compound, symmetry, theory, remark, theoretical energy gap [eV], expt.
CaIr2GaSi, P4/nmm, r2SCAN, -, 0.0, -
In2BiSe, P21/c, HSE06, without spin-orbit coupling, 0.1, -
CdSr2O2Cl2, C2/m, HSEsol, -, 4.8, -
Bi2Ba2Te5, P-3m1, HSE06, without spin-orbit coupling, 0.9, -
BiAl2Sb, P-4m2, HSE06, -, 1.2, -
calcium gadolinium aluminate (CaGdAlO4), I4mm, r2SCAN, -, 3.8, CaGdAlO4 (I4/mmm): band gap = 4.5 eV (single crystal)
ZnCa4Se5, R3m, HSEsol, -, 2.4, -
monteponite (cadmium(II) oxide), -, HSE06, -, 0.9, "band gap = 0.84 eV (100 K, thermoreflectance)"
C3A (Ca3Al2O6), R3, PBE0, -, 5.9, -
TiSe2O6, P21/c, HSE06, -, 4.0, -
Cu2CdSiTeSe3, Cm, HSE06, -, 1.4, -
chalcopyrite copper aluminum sulfide, -, HSEsol, -, 3.1, band gap = 3.5 eV (chalcopyrite)